DFT-PBEsol run on Co3PtN [Pm-3m], +2% biaxial (001) strain at constant perpendicular cell length finished: frequency of the lowest Γ-point optical mode (negative values denote imaginary frequencies) = 105.7 cm⁻¹
mTASK run on NbCu [Cmcm] (remark: doubtful) finished: mean magnitude of the group velocity on the Fermi surface = 4.947 10⁵ m/s
DFT (r2SCAN) run on Ge2SiC [P3m1] finished: mean atomic volume = 16.5 Å3/atom
OFR2 run on CdPd5As [P4/mmm] finished: N(E) within ~0.2 eV of EF = 0.363 states/eV per atom
DFT-PBEsol run on Co3SiAl2 [P4/mmm] finished: bulk modulus B = 204 GPa
DFT-PBEsol run on Ca2MgO3 [Immm] (remark: without LO-TO splitting) finished: highest phonon wavenumber at q = 0 (without LO–TO splitting) = 466 cm⁻¹
DFT-PBEsol run on LiBeP [P4/nmm], -0.75% uniaxial strain along [001] (remark: doubtful) finished: lattice thermal conductivity in the c direction at room temperature = 6.075 W m⁻¹ K⁻¹
rVV10 run on ordered GaSe0.5S0.5 [P3m1], +1.5% [1-100] uniaxial strain, lateral dimensions fixed (remark: without LO-TO splitting) finished: highest phonon wavenumber at q = 0 (without LO–TO splitting) = 314 cm⁻¹; vs measured: unstrained GaSe0.5S0.5 (alloy, layered hexagonal, P63/mmc): highest zone-centre phonon = 340 cm⁻¹ (Raman spectroscopy)